Compound	Space group	System	Method	Remark	Result	experimental value
monoclinic aluminum niobium oxide AlNbO₄(001) slab	P2/c	12.2-Å-thick slab	DFT-PBEsol	-	calculated smallest direct gap 2.758 eV	-
monoclinic ordered Sc₂S₂.₅Se₀.₅(010) slab	C2/m	3.7-Å-thick slab	DFT-r2SCAN	-	calculated smallest direct gap 1.941 eV	-
monoclinic CuTeSeCl	P2₁/c	free-standing 2D crystal, 2L	rVV10	-	calculated smallest direct gap 0.835 eV	-
orthorhombic Pb₃CdSSe₃	Imm2	free-standing 2D crystal, 1 ML	DFT-HSE06	-	calculated smallest direct gap 1.880 eV; orientationally averaged effective hole mass (harmonic average) 0.324 m_0	-
Pb₃S₂I₂	-	slab model of the (110) surface, ~12 Å thick, indexed on the ordered crystal's axes, outermost Pb replaced by Sn	HSEsol	-	calculated smallest direct gap 2.493 eV	-
monoclinic Sc₄TiO₄Se₄(100) slab	C2/m	19.7-Å-thick slab	HSE12s	doubtful	calculated smallest direct gap 0.252 eV	-
La2Hf2O5Se2	I4/mmm	(101) surface, 8.0 Å film	r2SCAN+rVV10	-	calculated smallest direct gap 2.189 eV	-
monoclinic tin selenide SnSe	P2₁/m	free-standing 2D crystal, 4L	HISS	doubtful: the cells may differ in a second way, such as a distortion that only some of them made, so their differences needn't come from the stated change	calculated smallest direct gap 1.405 eV; orientationally averaged effective hole mass (harmonic average) 0.155 m_0	bulk SnSe (orthorhombic layered Pmcn, Pnma): smallest direct gap 1.05 eV (300 K, polarised white-light reflection/transmission)
AgHgSI	P212121	-	r2SCAN+D4	-	calculated smallest direct gap 1.806 eV	-
IrSiTe	P21/c	-	HSEsol	-	calculated smallest direct gap 1.847 eV	-
monoclinic KCN(010) slab	Cc	10.9-Å-thick slab	DFT-HSE06	-	calculated smallest direct gap 6.537 eV	-
monoclinic lithium tin bromide LiSnBr₃	P2₁/m	-	DFT-HSE06	-	calculated smallest direct gap 3.520 eV	-